PET-OMat-S (machine-learned potential) run on InBAsBi [R3m, No. 160], (11-20) surface plane, d_slab = 4.1 Å finished: surface energy = 0.3 J/m2
r2SCAN meta-GGA run on Ca2Sc2CP2 [P-6m2], Ge substituting for P, 25% Ge finished: lattice constant a = 3.922 Å, lattice constant c = 11.86 Å, mean distance from the doped site to its 7 nearest neighbours = 3.002 Å, change in volume per atom = 1.607 %
r2SCAN meta-GGA run on ZrTaN2 [C2/m, No. 12], (010) surface plane, d_slab = 6.1 Å (remark: doubtful: it includes the strain energy of another functional's geometry) finished: surface energy = 2.4 J/m2
DFT (PBE) run on LiBC5 [Amm2], (010) surface, 15.3 Å film finished: mean distance to the nearest neighbour = 1.542 Å, distance between the film's outermost nuclei = 14.07 Å, shortest distance between two atoms = 1.253 Å
DFT (PBE) run on TlAlPAs [Pm, No. 6], (010) surface plane, d_slab = 18.7 Å finished: ionization energy = 5.0 eV
DFT (PBE) run on ordered Sn0.5Si0.5O2 [Cmmm, No. 65], (010) surface plane, d_slab = 9.8 Å finished: ionization energy = 7.0 eV
MACE-MPA-0 (machine-learned potential) run on wurtzite aluminium nitride [P63mc, No. 186], neutral nitrogen interstitial, 48-atom cell, N-rich growth conditions finished: defect formation energy = 3.8 eV
r2SCAN meta-GGA run on TiSiCSn [P3m1, No. 156] (remark: doubtful) finished: volume = 18 Å³/atom
DFT (PBE) run on MnFeNi2 [Pmmm, No. 47], (110) surface plane, d_slab = 4.2 Å finished: work function = 4.5 eV
DFT (PBEsol) run on Mo2SiGe3 [Pmc21], neutral Si vacancy, 24-atom cell finished: density of states within about 0.4 eV of the Fermi level = 0.414 states/eV per atom
DFT (PBE) run on L10 AuCu [P4/mmm] finished: energy of formation = -0.1 eV/atom; vs lab value: formation enthalpy = -18 kJ/mol (at 320 K, by liquid tin solution calorimetry)
r2SCAN+rVV10 run on PdSe2 [Pbca] finished: lattice constant a = 6.203 Å, lattice constant b = 6.204 Å, lattice constant c = 6.208 Å; vs lab value: a = 5.72, b = 5.8, c = 7.67 Å (diffraction, on the paper's own axes)